Computed values

crystal  space group  system  experiment  method  cell volume per atom [Å³/atom]
monoclinic GeSiN<sub>2</sub>O  Cm  -1.2% biaxial strain in the (001) plane  -  DFT (PBEsol)  12.7
PbZn5S6  P3m1  -  -  DFT (PBE)  22.1
monoclinic Pd<sub>3</sub>Pt<sub>2</sub>NiGe<sub>3</sub> (palladium platinum nickel germanide)  Pm  -  -  DFT (PBEsol)  14.4
zircon-type lutetium orthovanadate  -  -  volume 12.80 Å³/atom (298 K, diffraction)  PET-OMAD-S (machine-learned potential)  12.9